Q: What does r2SCAN+rVV10 give for trigonal Cu2 Pt6 Re1 (space group P-3m1)?
A: The volume per atom is 14 Å³ per atom.

Q: What does DFT (r2SCAN) give for Zr3As (space group Pnma)?
A: The volume per atom is 21 Å³ per atom.

Q: What does DFT (PBEsol) give for LiYPd2P2 (space group P63/mmc)?
A: The volume per atom is 15 Å³ per atom.

Task: estimate the DFT (PBEsol) result for Sr2N (space group P-3m1).
Answer: volume per atom 29 Å³ per atom

Q: What does DFT (r2SCAN) give for orthorhombic Cu1 Pb1 S1 Se2 Y1 (space group Cmcm)?
A: The volume per atom is 23 Å³ per atom.

Q: What does DFT (r2SCAN) give for cubic perovskite CsPbCl3?
A: The volume per atom is 37 Å³ per atom.
As measured, it has a volume of 35.22 Å³/atom (diffraction).

Task: estimate the DFT (r2SCAN) result for γ-LiFeO2 (space group I41/amd).
Answer: volume per atom 9 Å³ per atom

Q: What does DFT (r2SCAN) give for trigonal B1 Lu2 (space group P-3m1)?
A: The volume per atom is 20 Å³ per atom.

Q: What does DFT (r2SCAN) give for TiNbCN (space group R3m)?
A: The volume per atom is 10 Å³ per atom.

Q: What does r2SCAN+rVV10 give for rhombohedral Ba1 Ca1 S6 Te2 (space group R3)?
A: The volume per atom is 29 Å³ per atom.

Task: estimate the DFT (r2SCAN) result for tetragonal Cu1 F1 Sr1 Te1 (space group P4/nmm).
Answer: volume per atom 21 Å³ per atom

Task: estimate the DFT (r2SCAN) result for cubic Al3 Ge3 I1 Li4 O12 (space group P-43n).
Answer: volume per atom 14 Å³ per atom

Q: What does DFT (r2SCAN) give for AgTeS (space group Pmn21)?
A: The volume per atom is 25 Å³ per atom.

Q: What does DFT (r2SCAN) give for monoclinic Ba1 Br6 O2 U1 (space group P21)?
A: The volume per atom is 34 Å³ per atom.

Task: estimate the vdW-DF-cx result for CsCl-type LiAu (space group Pm-3m).
Answer: volume per atom 15 Å³ per atom

Q: What does DFT (r2SCAN) give for tetragonal Ba1 Li7 Zn1 (space group P4/mmm)?
A: The volume per atom is 25 Å³ per atom.

Task: estimate the hybrid DFT (HSE06) result for rhombohedral C1 F2 O1 Th2 (space group R3m).
Answer: volume per atom 16 Å³ per atom

Q: What does DFT (r2SCAN) give for Pd4BiAs3 (space group Imm2)?
A: The volume per atom is 18 Å³ per atom.

Q: What does DFT (r2SCAN) give for CaBrCl (space group P4/nmm)?
A: The volume per atom is 26 Å³ per atom.

Q: What does DFT (PBEsol) give for cubic Li1 Sn1 (space group Pm-3m)?
A: The volume per atom is 20 Å³ per atom.
Measurements on Li1 Sn1 (P2/m) find a volume of 20.53 Å³/atom (diffraction).

Q: What does DFT (r2SCAN) give for cubic Ba1 Ca1 (space group Pm-3m)?
A: The volume per atom is 55 Å³ per atom.

Task: estimate the DFT (r2SCAN) result for triclinic S3 Se1 Tc2 (space group P-1).
Answer: volume per atom 20 Å³ per atom

Task: estimate the DFT (r2SCAN) result for tetragonal Ba4 Hg2 P1 (space group P4/mmm).
Answer: volume per atom 37 Å³ per atom

Task: estimate the DFT (r2SCAN) result for trigonal Ac2 O9 Zr3 (space group P-3c1).
Answer: volume per atom 15 Å³ per atom